DFT results

| compound | space group | system | theory | remark | result | observed |
|---|---|---|---|---|---|---|
| Rb2UBr6 | No. 14 | - | r2SCAN+U | - | mass density 4.22 g/cm³; energy relative to competing phases -57 meV per atom | - |
| ZnSiTeO6 | No. 149 | - | r2SCAN meta-GGA | - | shear modulus of elasticity 75 GPa; Young's modulus 196 GPa | - |
| NiTiTe2 | No. 156 | - | r2SCAN meta-GGA | - | computed minimum direct band gap 0.70 eV | - |
| La6GeTe7 | No. 4 | - | r2SCAN+rVV10 | - | cell volume per atom 31.7 Å³ per atom | - |
| Sc2Hf3Ir3Cu2Sn2Sb3 | No. 160 | (11-20) slab | r2SCAN meta-GGA | - | E_surf 1.72 J m⁻² | - |
| Fe2AlB2 | No. 127 | - | r2SCAN meta-GGA | - | heat of formation -0.30 eV atom⁻¹ | - |
| BaFeN2 | No. 64 | - | HSE06 hybrid DFT | - | computed minimum direct band gap 1.75 eV | - |
| MgCdTe2 | Cmmm | - | r2SCAN meta-GGA | - | mass density 4.50 g/cm³; energy relative to competing phases 43 meV per atom; cohesion energy 2.60 eV atom⁻¹ | - |
| KLaCu2Sb2S6 | No. 31 | - | r2SCAN meta-GGA | - | mass density 4.29 g/cm³; energy relative to competing phases 6 meV per atom; cohesion energy 3.91 eV atom⁻¹ | - |
| CaPdInPb | Cmc21 | - | r2SCAN meta-GGA | - | net magnetization 0.00 μB/atom | - |
| Cs2MgCl4 | No. 139 | - | r2SCAN+rVV10 | - | mass density 3.35 g/cm³; energy relative to competing phases 1 meV per atom; cohesion energy 3.58 eV atom⁻¹ | - |
| InSe | No. 58 | - | r2SCAN+rVV10 | - | heat of formation -0.64 eV atom⁻¹ | InSe (R3m): formation enthalpy -118 kJ/mol (at 298 K) |
| Ag8PbMg16ZnGa6S32 | No. 111 | (110) slab | r2SCAN meta-GGA | - | E_surf 0.59 J m⁻² | - |
| NaDySe2 | No. 166 | - | r2SCAN+rVV10 | - | cell volume per atom 25.0 Å³ per atom | - |
| Ba2CuO3 | No. 71 | - | r2SCAN+rVV10 | - | heat of formation -2.25 eV atom⁻¹ | - |
| RbKPdTeO5 | C2/m | - | r2SCAN meta-GGA | - | mass density 4.27 g/cm³; energy relative to competing phases 0 meV per atom; cohesion energy 3.79 eV atom⁻¹ | - |
| La3Y5Al8O24 | No. 6 | - | r2SCAN meta-GGA | - | heat of formation -3.61 eV atom⁻¹ | - |
| monoclinic Nb12O29 | - | - | r2SCAN meta-GGA | - | shear modulus of elasticity 63 GPa; Young's modulus 168 GPa | - |
| ScSiSb | P4/nmm | (001) surface | r2SCAN meta-GGA | - | E_surf 0.50 J m⁻² | - |
| Ti2V10W3Ag5 | No. 123 | - | r2SCAN meta-GGA | the magnetic order is undecided | site magnetic moment (max.) 0.64 μB; saturation magnetic polarisation Js 0.00 T; magnitude of the spin polarisation P at the Fermi energy 0.00 %; energy advantage of parallel spin alignment over the best alternative arrangement -1.4 meV per magnetic atom | - |
| Pt5Ag3Ga2 | No. 187 | - | revTPSS | - | heat of formation -0.23 eV atom⁻¹ | - |
| Sr2Ca3C3P2 | No. 62 | (010) slab | r2SCAN meta-GGA | on (010), N next to Ca and Sr, H to Ca, P and Sr | energy barrier for NH3 dissociation from the molecularly adsorbed state (r²SCAN) 0.51 eV; energy of the NH3 dissociation transition state with the r2SCAN functional -0.67 eV | - |
| Ag5Al6O12 | No. 189 | - | r2SCAN meta-GGA | - | mass density 5.75 g/cm³; energy relative to competing phases 46 meV per atom; cohesion energy 5.26 eV atom⁻¹; D(EF) 0.25 per eV per atom | - |
| Ba2Sr2Ni8V7MoO32 | No. 1 | - | r2SCAN+U | - | shear modulus of elasticity 50 GPa; Young's modulus 129 GPa | - |
| Ac6AsS5 | No. 164 | - | r2SCAN meta-GGA | - | cell volume per atom 29.2 Å³ per atom | - |
| WTeSe | No. 186 | - | r2SCAN meta-GGA | - | net magnetization 0.00 μB/atom | - |
| Ti3Ta18Nb3Hg5Cd | No. 35 | - | r2SCAN meta-GGA | - | heat of formation 0.03 eV atom⁻¹ | - |
| Y12O12(CN2)4TeSe | P2/m | - | a fit to the RPA's screening (on r2SCAN's bands) | - | inverse screening length μ 1.34 Å⁻¹ | - |
| Bi2SeS3 | No. 36 | - | HSE06 hybrid DFT | - | computed minimum direct band gap 1.71 eV | - |
| Cs2Sb2TeS3 | P-1 | - | r2SCAN+rVV10 | - | computed band-gap energy 1.45 eV | - |
| Ag4Mg8ZnAl3Te16 | No. 6 | neutral Mg vacancy (VMg), Mg-rich conditions | r2SCAN meta-GGA | - | ΔEf 3.36 eV | - |
| InCrO3 | Pnma | (140) surface | r2SCAN+U | - | E_surf 1.84 J m⁻² | - |